Calculated properties

[r²SCAN] Al6PAs3Sb2 [P3m1]: volume = 19.5 Å³ per atom
[LDA] ordered In0.5Al0.5P0.5As0.5 [R3m]: volume = 23.6 Å³ per atom
[LDA] Na3CuO3 [P42/mnm], under biaxial strain of -0.75% in the (110) plane (remark: doubtful): mean electron mass = 2.18 electron masses
[SevenNet-l3i5 (machine-learned potential)] Zr2HfN3 [Immm]: bulk modulus = 251 GPa
[PBEsol] Sc4AsN3 [Cm], with the lattice vectors of In4AsN3: calculated smallest direct gap = 0.642 eV
[r²SCAN] HfVSi2 [R-3m]: volume = 15.4 Å³ per atom
[PBE] TaW3S8 [Cm], under biaxial strain of -1% in the (100) plane: calculated band gap = 0.00 eV
[r²SCAN] MnFePdPt [Pmm2] (remark: not the ground state): density of states within about 0.2 eV of the Fermi level = 0.535 states/eV per atom, mean Fermi velocity = 4.990 10⁵ m/s, spin polarisation near the Fermi level = -49.43 %, largest spin moment on one atom = 3.955 μB
[PBE] Pb3ZrTi2O9 [Cmm2]: volume = 14.3 Å³ per atom
[HSEsol] alpha-PbO2-type GeO2 [Pbcn]: calculated band gap = 3.72 eV [expt.: GeO2 (rutile, P42/mnm): optical gap 5.35 eV (direct-allowed transition)]
[SevenNet-0+D3(BJ) (machine-learned potential)] ordered MgSe0.75Te0.25 [P3m1]: elastic constant C44 = 14.93 GPa
[MACE-MPA-0 (machine-learned potential)] MnPtNi2 [Pmmm]: bulk modulus = 181 GPa
[optB88-vdW] ordered W0.5Mo0.5SeTe [P3m1], under biaxial strain of +2% in the (0001) plane: volume = 25.1 Å³ per atom
[EAM (force field)] Co [Fm-3m]: shear modulus (Hill average) = 59.59 GPa, Young's modulus (Hill average) = 160.6 GPa, elastic constant C11 = 212.2 GPa, elastic constant C12 = 156.4 GPa, elastic constant C44 = 98.43 GPa [expt.: Young's modulus 199.7 GPa (β (fcc), 298 K), C11 225 GPa (298 K), C12 160 GPa (298 K), C44 92 GPa (298 K); Co (P63/mmc): shear modulus 76.3 GPa]
[PBE+U] EuSc2O4 [Pnma]: net moment = 1.00 μB per atom
[PBE] Ge2Sc2Te5 [P-3m1] (remark: doubtful: it includes the strain energy of another functional's geometry): energy of formation = -0.67 eV per atom
[RPBE] Ba2ZrSnO6 [Fm-3m]: calculated band gap = 3.17 eV [expt.: BaZr0.5Sn0.5O3 (alloy, Pm-3m): band gap 4.2 eV (UV-vis diffuse reflectance at room temperature)]
[PBE+D3(BJ)] B4N3As [Pmm2], with the lattice vectors of B4N3P: density of states within about 0.2 eV of the Fermi level = 0.057 states/eV per atom
[PBE] Y4AsO4Cl [P2/m], +1% uniaxial strain along [010] (remark: doubtful): hole mass (harmonic mean over directions) = 0.745 m_e
[PBE] ordered Hf0.5Zr0.5SeTe, 2D sheet: lattice constant a = 3.870 Å, lattice constant b = 6.706 Å, mean distance to the nearest neighbour = 2.758 Å, height between the outermost atoms = 3.697 Å, shortest distance from Se to its first shell of neighbours = 2.683 Å, longest distance from Se to its first shell of neighbours = 2.710 Å
[PBE] Cs2PdI2F4 [C2/m], +1% uniaxial strain along [010]: calculated smallest direct gap = 0.638 eV
[HSE06] BaSrTi2O6 [Cm], +2% biaxial strain in the (001) plane: calculated smallest direct gap = 4.101 eV [expt.: BaSrTi2O6 (alloy, Pm-3m): smallest direct gap 3.96 eV (film, optical transmittance)]
[HSE06] SrPbAsI [Pmm2], external pressure of 1.5 GPa: calculated smallest direct gap = 1.643 eV
[GFN1-xTB (tight binding)] ordered MoS0.75SeTe0.25 [P3m1] (remark: doubtful: it relaxed to a cell whose proportions differ from the given one's by over 8%): mean electron mass = 0.80 electron masses
[rVV10] WRe3O12 [Pmm2] (remark: doubtful): density of states within about 0.4 eV of the Fermi level = 0.340 states/eV per atom
[LDA] NiAs-type chromium monotelluride [P63/mmc]: net moment = 1.67 μB per atom [expt.: saturation moment per atom 1.15 μB (NiAs type)]
[PBEsol] Na2Mn3TaO8 [R-3m] (remark: not the ground state): density of states within about 0.4 eV of the Fermi level = 0.447 states/eV per atom, spin polarisation near the Fermi level = 82.33 %, largest spin moment on one atom = 3.280 μB
[GW (G0W0@LDA)] cubic tungsten trioxide, under biaxial strain of +2.4% in the (001) plane: calculated band gap = 0.99 eV [expt.: WO3 (P21/c): band gap 2.8 eV (n-type)]
[LDA] CoNiAl2 [P4/mmm], +3% biaxial strain parallel to (001), zero out-of-plane strain: calculated band gap = 0.00 eV
[PET-OMat-S (machine-learned potential)] HfMoTiN3 [Imm2]: lowest optical phonon at the zone centre (negative if imaginary) = -113.0 cm⁻¹
[SevenNet-0 (machine-learned potential)] PtNi3Ge2Si2 [Pm]: lowest optical phonon at the zone centre (negative if imaginary) = 43.34 cm⁻¹
[r2SCAN+D3(BJ)] Sn3N4 [I-43d]: mean electron mass = 0.10 electron masses